DFT results

Compound  Space group  Functional  Average volume per atom [Å^3/atom]  expt.
AgBa₂NbO₆  I4/m  r²SCAN+rVV10  14  -
ZnFeF₅  C2/c  r²SCAN+U+rVV10  12  -
Li₃MnF₅  Cc  PBE  12  -
PdMoF₈  Ima2  r²SCAN+U  15  -
NbNi₂Be₃  R3m  r²SCAN  10  -
LaAuAs₂  Amm2  r²SCAN  23  -
Eu₂AlTaO₆  I4/m  PBE  12  -
LaYGeBr₂  R3m  r²SCAN  32  -
CsLi₃S₂  C2/m  r²SCAN  22  -
C14 TaCr₂  -  r²SCAN  14  volume 14.11 Å³/atom (diffraction)
CsAg₃S₂  P3̄m1  r²SCAN  31  CsAg3S2 (C2/m): volume 24.09 Å³/atom (diffraction)
Sc₃NiCuSi  Cmc2₁  r²SCAN  17  -
Sr₄Fe₂O₇  C2/m  r²SCAN  14  -
V8O7F2  P-3m1  r²SCAN+rVV10  10  -
Gd₃Ni₂  Pnma  PBE  24  Gd3Ni2 (C2/m): volume 23.18 Å³/atom (293 K, diffraction)
manganese thiochromite  P6₃mc  HSE06  18  MnCr2S4 (Fd-3m): volume 18.45 Å³/atom (diffraction)